tetragonal SrGaAlSe4 in P4/nbm was studied in PBEsol, where its computed smallest direct gap equals 1.990 eV.
Within PBEsol, tetragonal YTi$_{2}$InC in P4/mmm (remark: without LO-TO splitting) is found to have a highest zone-center phonon of 605 cm⁻¹.
Ba2OsBiO6 in R-3 (at 6 GPa) was studied in r2SCAN+SOC (remark: not the ground state), where its magnetic moment equals 0.29 μB per atom.
Al4SiC4 in P63mc (+2.25% uniaxial strain along [11-20]) was studied in HSE06, where its computed smallest direct gap equals 2.660 eV. In experiments on unstrained Al4SiC4 (hexagonal wurtzite-type Al4SiC4, P63mc), the smallest direct gap is 3.2 eV (phase modulated spectroscopic ellipsometry).
Within LDA, cubic Nb$_{3}$Au in Pm$\bar{3}$n is found to have a density of states within about 0.4 eV of the Fermi level of 1.137 states/eV per atom.
Within r2SCAN, monoclinic ordered Mg$_{0.25}$Hg$_{0.25}$Zn$_{0.25}$Cd$_{0.25}$Te in Cm (-2% (010) biaxial strain) is found to have a computed band gap of 1.00 eV.
monoclinic Pd$_{3}$TeS$_{5}$ in Cm was studied in rVV10, where its formation energy equals -0.30 eV per atom.
monoclinic CaMgScWO$_{6}$ in Cm was studied in BEEF-vdW, where its density of states within about 0.4 eV of the Fermi level equals 0.478 states/eV per atom and its energy of mixing from Ca2ScWO6 and Mg2ScWO6 in the C2/m structure equals 16.53 meV/atom.
Within HSE06+D3(BJ), TiSnS3Se in Pm (at 2 GPa) is found to have a volume of 19.9 Å³ per atom.
Within B1WC, trigonal CsKSbH in P3m1 is found to have a lowest optical phonon at the zone centre (negative if imaginary) of 32.88 cm⁻¹.
Within MACE-MPA-0 (machine-learned potential), TaTi2SiC4 in P3m1 (-0.8% uniaxial strain along [0001]) is found to have a volume of 12.7 Å³ per atom.
Within r2SCAN+SOC, trigonal ordered W$_{0.25}$Mo$_{0.75}$S$_{1.5}$Te$_{0.5}$ in P3m1 (-1.2% (0001) biaxial strain) is found to have a computed smallest direct gap of 1.333 eV.
PtAuIn in Imma was studied in BLYP, where its formation energy equals -0.28 eV per atom.
orthorhombic Zr$_{4}$RuCu in Cmmm was studied in HSE06, where its elastic Debye temperature equals 349.1 K.
tetragonal CoPt$_{3}$ in I4/mmm was studied in r2SCAN, where its lowest optical phonon at the zone centre (negative if imaginary) equals 100.2 cm⁻¹.
Within HSE06+BSE, rhombohedral LaGaO3 in R-3c (-3% uniaxial strain along [0001]) is found to have a refractive index at 589 nm with excitons of 2.180.
K2ScInO4 in P2/m was studied in r2SCAN+D3(BJ) (remark: without LO-TO splitting), where its highest zone-center phonon equals 530 cm⁻¹.
cubic Co$_{3}$Ni in Pm$\bar{3}$m was studied in LDA, where its lowest optical phonon at the zone centre (negative if imaginary) equals 193.4 cm⁻¹.
Within HSE06, tetragonal ordered In$_{0.5}$Ga$_{0.5}$Bi in I$\bar{4}$2d is found to have a formation energy of -0.05 eV per atom.
hexagonal ordered Ba$_{0.5}$Sr$_{0.5}$Au$_{2}$ in P6/mmm was studied in PET-OMat-S (machine-learned potential), where its volume equals 27.8 Å³ per atom.
Within PBEsol+D3, Li2NaAuO in P4/mmm (remark: doubtful) is found to have an electron effective mass of 0.28 electron masses.
tetragonal ZrSi$_{3}$C$_{4}$ in P$\bar{4}$m2 was studied in SevenNet-0 (machine-learned potential), where its formation energy equals -0.16 eV per atom.
Within PBEsol on HSE06 bands+SOC, rhombohedral ZnAlPS in R3m (-1% (10$\bar{1}$0) biaxial strain) is found to have an electron mobility at 300 K (mean over directions) of 215.7 cm²/(V s), an electron mobility at 300 K (in the strained plane, on average) of 193.9 cm²/(V s), an electron mobility at 300 K (normal to the strained plane) of 259.3 cm²/(V s), a hole mobility at 300 K (mean over directions) of 100.3 cm²/(V s), a hole mobility at 300 K (in the strained plane, on average) of 118.2 cm²/(V s) and a hole mobility at 300 K (normal to the strained plane) of 64.43 cm²/(V s).
hexagonal Cu$_{3}$Sn in P6$_{3}$/mmc (+2% (0001) biaxial strain) was studied in PBEsol, where its density of states within about 0.2 eV of the Fermi level equals 0.284 states/eV per atom and its mean in-plane stress, positive in tension equals 3.177 GPa.